First-principles data

At the PBE+U level, GdCr₄Ga₂ [#136] shows a net moment of 1.1 μB/atom.

When unstrained WS2 (P63/mmc) is measured, the highest zone-centre phonon is 438.3 cm⁻¹ (powder, 300 K, infrared reflectance). According to GFN1-xTB (tight binding), WS₂ [#194] (+2% strain applied along the [112̄0] axis) (remark: without LO-TO splitting) has a top optical phonon of 445 cm-1.

At the r2SCAN level, Ti₂VWMn₄ [#166] (remark: doubtful) shows a net moment of 0.1 μB/atom.

According to PW91, Li₃BiS₃ [#161] (under an applied pressure of 15 GPa) has a computed band gap of 1.8 eV.

At the PBEsol level, NaCuB₂Te₄ [#97] (under an applied pressure of 8 GPa) shows a change in volume of -12.63 %.

At the MACE-MPA-0 (machine-learned potential) level, Li₅AgO₂S [#123] shows a volume of 14 Å³/atom.

At the rev-vdW-DF2 level, GeSiC₂ [#187] (under an applied pressure of 8 GPa) shows a lattice constant a of 3.141 Å, a lattice constant c of 5.987 Å, a density of 4.049 g/cm³, a mean distance to the nearest neighbour of 1.813 Å, a shortest distance from Ge to its first shell of neighbours of 1.813 Å and a longest distance from Ge to its first shell of neighbours of 1.813 Å.

According to LDA, Li₃Ru₃PdO₈ [#166] (fixed Li₃Fe₃PdO₈ cell) has a net moment of 0.2 μB/atom.

At the r2SCAN level, In6PAs2Sb3 [Cm] (+1% biaxial strain in the (100) plane) shows a longest distance from In to its first shell of neighbours of 3.268 Å and a strain normal to the (100) plane of -0.484 %.

At the RPBE level, C [#96] shows an energy relative to the diamond structure of 885.1 meV/atom.

At the WC level, GeSnO₄ [#31] (remark: doubtful: it includes the strain energy of another functional's geometry) shows an energy of formation of -1.7 eV/atom.

According to PBE, BaSi₂ [#213] (fixed SrSi₂ cell) has a mean distance to the nearest neighbour of 2.690 Å and a mean distance from the Ba site to its 8 nearest neighbours of 3.306 Å.

At the PBEsol level, SrAg2ZrSn2 [R3m] (+1.6% biaxial strain in the (0001) plane) shows a lattice constant a of 4.706 Å, a lattice constant c of 23.68 Å, a density of 6.933 g/cm³, a mean distance to the nearest neighbour of 2.797 Å, a shortest distance from Sr to its first shell of neighbours of 2.983 Å and a longest distance from Sr to its first shell of neighbours of 3.463 Å.

At the PBE+D3(BJ) level, MgZnTe2 [P3m1] shows a volume of 31 Å³/atom.

As measured, Li8GeO6 (P63cm) has a volume of 9.37 Å³/atom (diffraction). At the rigid-ion Morse (force field) level, Li8GeO6 [R-3] shows a volume of 8 Å³/atom.

At the PBEsol level, NaSbF6 [Fm-3m] (+0.8% uniaxial strain along [110]) shows a mean electron mass of 0.91 m_e.

At the MACE-MPA-0+D3(BJ) (machine-learned potential) level, CdCl2-type NiCl₂ [#166] (remark: without LO-TO splitting) shows a top optical phonon of 254 cm-1.

According to PBE, SnZrGe₂Si₂N₈ [#6] ((010) biaxial strain, ε = -3%) has a lattice constant a of 8.020 Å, a lattice constant b of 3.189 Å, a lattice constant c of 8.057 Å, a density of 4.854 g/cm³, a mean distance to the nearest neighbour of 1.814 Å and a shortest distance from Sn to its first shell of neighbours of 1.995 Å.

According to PBE+U, Sr₃V₂ReO₉ [#5] has an energy of formation of -2.8 eV/atom.

According to r2SCAN, MgHgSe₂ [#156] (remark: without LO-TO splitting) has a top optical phonon of 270 cm-1.

According to PBE, PbCaTi₂O₆ [#123] (under an applied pressure of 4.5 GPa) has a volume of 12 Å³/atom.

According to r2SCAN, MoSn₂ [#180] ((0001) biaxial strain, ε = +1.6%) has an energy relative to the unstrained cell of 7.306 meV/atom and a mean in-plane stress, positive in tension of 3.636 GPa.

According to PBEsol, Bi₂VSbO₈ [#82] has a hole mass (harmonic mean over directions) of 1.203 m_e.

At the MACE-MPA-0 (machine-learned potential) level, HfSn₃S₆Se₂ [#8] shows a lowest optical phonon at the zone centre (negative if imaginary) of 50.17 cm⁻¹.